1. trigonal Ac(OH)S (P3m1): DFT-r2SCAN volume per atom 17.6 Å³/atom
2. orthorhombic GdNi₄Si (Cmmm): DFT-r2SCAN volume per atom 13.4 Å³/atom
3. cubic ScRhIrAl (F4̄3m): DFT-r2SCAN volume per atom 14.8 Å³/atom
4. orthorhombic Mg₂SnO₄ (magnesium orthostannate) (Pbam): DFT-r2SCAN volume per atom 11.1 Å³/atom
5. triclinic C₂₆H₂₂N₄O₂ (P1̄): r2SCAN+rVV10 volume per atom 9.2 Å³/atom
6. RbCuCl3 (C2/c): r2SCAN+rVV10 volume per atom 24.7 Å³/atom [experiment: RbCuCl3 (Pbcn): volume 25.63 Å³/atom (diffraction)]
7. Hf4SnGeN2 (P-6m2): DFT-r2SCAN volume per atom 15.9 Å³/atom
8. tetragonal MgIn₁₂Sn₃ (P4/mmm): DFT-r2SCAN volume per atom 26.1 Å³/atom
9. hexagonal ScHf₃Zr₂ (P6̄2m): DFT-r2SCAN volume per atom 22.9 Å³/atom
10. tetragonal Hf₅MnZn₄ (P4/mmm): DFT-r2SCAN volume per atom 17.3 Å³/atom
11. monoclinic TlTa(PO₄)₂ (C2/m): DFT-r2SCAN volume per atom 15.8 Å³/atom
12. hexagonal Sc₃Ni₂IrAl₃ (P6̄2m): DFT-r2SCAN volume per atom 16.4 Å³/atom
13. monoclinic LiYb₂OsO₆ (P2₁/c): DFT-r2SCAN volume per atom 11.1 Å³/atom
14. BiPdCl6 (C2/m): r2SCAN+rVV10 volume per atom 29.2 Å³/atom
15. henmilite Ca₂Cu[B(OH)₄]₂(OH)₄ (P1̄): DFT-r2SCAN volume per atom 8.2 Å³/atom [experiment: volume 8.40 Å³/atom (298 K, diffraction)]
16. Na2LiAu3 (P63/mmc): DFT-r2SCAN volume per atom 19.2 Å³/atom
17. Co2WAl (P4/mmm): DFT-r2SCAN volume per atom 12.4 Å³/atom
18. monoclinic CsHgI₃ (C2/m): r2SCAN+rVV10 volume per atom 45.1 Å³/atom
19. Ti5Ga2Te2 (Cmce): DFT-r2SCAN volume per atom 18.3 Å³/atom
20. triclinic Ba₁₃Nb₁₄O₄₂ (P1̄): DFT-r2SCAN volume per atom 13.8 Å³/atom
21. orthorhombic Ba₂HfAs₃ (Cmcm): r2SCAN+rVV10 volume per atom 30.0 Å³/atom
22. HfTa5 (Cmmm): DFT-r2SCAN volume per atom 18.7 Å³/atom
23. Ag2MnCl6 (P21/c): r2SCAN+U volume per atom 24.3 Å³/atom
24. triclinic Co₂MnTi₃(PO₄)₆ (P1): r2SCAN+U volume per atom 12.2 Å³/atom